Task: estimate the PBE0 result for Rb$_{3}$Nb$_{2}$AsSe$_{11}$ (space group #9).
Answer: theoretical VBM–CBM gap 2.70 eV

Q: What does PBE give for matlockite-type BiOCl?
A: The theoretical VBM–CBM gap is 2.63 eV.
In the lab, it shows a band gap of 3.2 eV (approximate value).

Task: estimate the HSEsol result for CeWO$_{4}$Cl (space group #7).
Answer: theoretical VBM–CBM gap 2.61 eV

Q: What does HSE06, corrected for spin-orbit coupling give for antifluorite Mg$_{2}$Sn?
A: The theoretical VBM–CBM gap is 0.00 eV.
In experiments on it, the band gap is 0.33 eV (antifluorite, 0 K).

Q: What does SCAN give for Ga2SnGeS6 (space group Fdd2)?
A: The theoretical VBM–CBM gap is 1.38 eV.

Task: estimate the PBE0 result for HgCl (space group I4/mmm).
Answer: theoretical VBM–CBM gap 4.70 eV
As measured, it has a band gap of 3.5 eV.

Q: What does optB88-vdW give for tetrahedrite Cu$_{12}$Sb$_{4}$S$_{13}$?
A: The theoretical VBM–CBM gap is 0.00 eV.

Q: What does HSE06+D3 give for AgAsSe$_{2}$ (space group #166)?
A: The theoretical VBM–CBM gap is 0.33 eV.
In experiments on AgAsSe2 (rocksalt (B1), Fm-3m), the band gap is 0.9 eV.

Task: estimate the HSE06 result for CsNbB$_{2}$O$_{6}$ (space group #31).
Answer: theoretical VBM–CBM gap 5.13 eV

Task: estimate the vdW-DF3-opt2 result for ureyite (NaCrSi$_{2}$O$_{6}$).
Answer: theoretical VBM–CBM gap 2.12 eV

Task: estimate the CAM-B3LYP result for yellow-phase CsPbI$_{3}$ (lattice parameters and atomic positions from r2SCAN+rVV10).
Answer: theoretical VBM–CBM gap 5.72 eV

Task: estimate the DD-RSH-CAM result for perovskite NdScO$_{3}$ (r2SCAN-optimized structure) (remark: 4f levels left out).
Answer: theoretical VBM–CBM gap 7.46 eV
In experiments on NdScO3 (Pnma), the band gap is 5.52 eV (film, ellipsometry).

Q: What does G₀W₀@r2SCAN give for HgIn$_{2}$Te$_{4}$ (space group #121) (lattice parameters and atomic positions from r2SCAN+rVV10)?
A: The theoretical VBM–CBM gap is 1.34 eV.
In the lab, HgIn2Te4 (I-42m) shows a band gap of 0.9 eV (defect stannite, single crystal, 300 K, direct, E perpendicular to c, electroreflectance).

Task: estimate the BLYP result for sursassite (Mn$_{2}$Al$_{3}$Si$_{3}$O$_{11}$(OH)$_{3}$).
Answer: theoretical VBM–CBM gap 2.44 eV

Task: estimate the PBE0 result for α-CaSiN$_{2}$ (r2SCAN-optimized structure).
Answer: theoretical VBM–CBM gap 5.48 eV
In the lab, it shows an optical gap of 4.16 eV (orthorhombic, powder, diffuse reflection spectrum).

Task: estimate the vdW-DF2 result for Fe$_{2}$BP$_{3}$O$_{12}$ (space group #176).
Answer: theoretical VBM–CBM gap 1.21 eV

Q: What does LAK give for huntite-type GdFe$_{3}$(BO$_{3}$)$_{4}$?
A: The theoretical VBM–CBM gap is 2.23 eV.

Task: estimate the LC-ωPBE result for Cd$_{4}$As$_{2}$Br$_{3}$ (space group #205) (lattice parameters and atomic positions from r2SCAN+rVV10).
Answer: theoretical VBM–CBM gap 6.42 eV

Task: estimate the CAM-B3LYP result for pseudo-hollandite TlCr$_{5}$Se$_{8}$ (r2SCAN-optimized structure).
Answer: theoretical VBM–CBM gap 3.31 eV

Q: What does r2SCAN0 give for Tl$_{2}$Te$_{3}$ (space group #9) (lattice parameters and atomic positions from r2SCAN+rVV10)?
A: The theoretical VBM–CBM gap is 1.39 eV.
Measurements on Tl2Te3 (C2/c) find a band gap of 0.7 eV.

Q: What does HSEsol give for orthorhombic SrHfO$_{3}$ (space group #62)?
A: The theoretical VBM–CBM gap is 5.81 eV.
In the lab, SrHfO3 (Pnma) shows a band gap of 6.1 eV (film, spectroscopic ellipsometry).

Task: estimate the B3LYP result for Na$_{2}$ZnGe$_{2}$Se$_{6}$ (space group #140) (lattice parameters and atomic positions from r2SCAN+rVV10).
Answer: theoretical VBM–CBM gap 2.54 eV
In the lab, Na2ZnGe2Se6 (tetragonal) shows a band gap of 2.36 eV.

Task: estimate the G₀W₀@r2SCAN, plus r2SCAN's shift by spin-orbit coupling result for willemite-type Zn$_{2}$GeO$_{4}$ (r2SCAN-optimized structure).
Answer: theoretical VBM–CBM gap 4.87 eV
In experiments on Zn2GeO4 (R-3), the band gap is 4.4 eV (powder, diffuse reflectance).

Task: estimate the evGW0 result for Bi$_{12}$TiO$_{20}$ (space group #197) (r2SCAN-optimized structure).
Answer: theoretical VBM–CBM gap 3.81 eV
When it is measured, the band gap is 3.1 eV (sillenite, single crystal).